DFT results

Compound  Symmetry  System  Theory  Mean atomic volume [Å^3/atom]  expt.
ordered Hf0.5Ti0.5O2  No. 13  nonmagnetic calculation  r2SCAN+U  11  -
Li4Zn(AsO4)2  No. 14  -  r2SCAN+U  12  -
lanthanum zirconium oxide pyrochlore  -  -  r2SCAN  14  volume = 14.26 Å³/atom (diffraction)
ScRhSi2  No. 62  -  r2SCAN  15  volume = 15.06 Å³/atom (diffraction)
Sr2BeSi2O7  No. 113  -  r2SCAN  13  -
Zr3TlS  No. 63  -  r2SCAN  21  -
Mg2AuInS4  No. 8  -  HSE06  24  -
Ca2ScNi7P3  I-4m2  -  r2SCAN  14  -